Calculated properties

Q: What does evGW0@r2SCAN give for KAgZn3SO3 (space group Cm, No. 8)?
A: The calculated energy gap is 2.11 eV.

Task: estimate the HSE result for NbZr2C (space group Cmcm).
Answer: calculated energy gap 0.00 eV

Q: What does rev-vdW-DF2 give for Mo2Ru (space group Cmme, No. 67) (on the lattice of Mo2Ag)?
A: The calculated energy gap is 0.00 eV.

Q: What does LAK give for BaInGeH (space group P3m1) (on the lattice of SrInGeH)?
A: The calculated energy gap is 0.87 eV.

Q: What does r2SCAN+rVV10 give for Ba3Sb2O8 (space group R-3m, No. 166) (+2.4% biaxial strain in the (0001) plane)?
A: The calculated energy gap is 3.51 eV.

Q: What does r²SCAN give for SrIrZnCd (space group Cm, No. 8)?
A: The calculated energy gap is 0.00 eV.

Task: estimate the BLYP result for RbSbO2 (space group C2/c, No. 15).
Answer: calculated energy gap 2.32 eV

Q: What does LDA give for CV2 (space group P-3m1, No. 164) (+1.2% uniaxial strain along [11-20])?
A: The calculated energy gap is 0.00 eV.
As measured, unstrained VC0.5 (alloy, orthorhombic, Pbcn) has a band gap of 0 eV (a metal, no gap).

Q: What does evGW0@r2SCAN give for InGa2BP4 (space group R3m, No. 160)?
A: The calculated energy gap is 0.97 eV.

Task: estimate the HSE result for Pb4CGe3 (space group Amm2, No. 38).
Answer: calculated energy gap 0.00 eV

Task: estimate the r²SCAN result for chalcopyrite AgInSe2 (space group I-42d, No. 122) (+1.5% biaxial strain in the (110) plane).
Answer: calculated energy gap 0.39 eV
In experiments on unstrained AgInSe2 (chalcopyrite, I-42d), the band gap is 1.2 eV (direct).

Q: What does LDA give for BaAuAgGe2 (space group I-4m2)?
A: The calculated energy gap is 0.00 eV.

Q: What does HSE give for CsI2 (space group C2/m) (+6.75% shear strain between [010] and [100])?
A: The calculated energy gap is 2.62 eV.

Task: estimate the HSE result for rutile GeO2 (space group P42/mnm, No. 136) (+2% uniaxial strain along [001], other dimensions held).
Answer: calculated energy gap 3.30 eV
Measurements on unstrained GeO2 (rutile, P42/mnm) find a band gap of 4.68 eV (10 K, optical absorption).

Q: What does r²SCAN give for Sr2SnPbSi (space group Pm, No. 6) (on the lattice of Sr2SnSiGe)?
A: The calculated energy gap is 0.00 eV.

Task: estimate the HSE result for Ga3Bi3TeSe5 (space group Cm).
Answer: calculated energy gap 0.38 eV

Q: What does HSE give for BaO2 (space group Cmcm, No. 63)?
A: The calculated energy gap is 4.15 eV.

Task: estimate the HSE result for ordered Ge0.25Si0.75 (space group P2/m, No. 10).
Answer: calculated energy gap 1.05 eV

Task: estimate the r2SCAN+D4 result for CsCuI2 (space group P4/nmm, No. 129).
Answer: calculated energy gap 0.69 eV

Q: What does HISS+SOC give for Tl2Ga2S3Te (space group P3m1, No. 156)?
A: The calculated energy gap is 0.89 eV.

Q: What does r2SCAN+rVV10 give for RhNiIn2 (space group P4/mmm, No. 123)?
A: The calculated energy gap is 0.00 eV.

Q: What does HSEsol give for SrLaO4 (space group Cm, No. 8)?
A: The calculated energy gap is 0.00 eV.

Task: estimate the GGA-PBEsol result for Ga4SiO8 (space group C2/m, No. 12).
Answer: calculated energy gap 2.61 eV

Q: What does HSE give for ordered GaP0.8Sb0.2 (space group R3m, No. 160) (at 4.5 GPa)?
A: The calculated energy gap is 0.65 eV.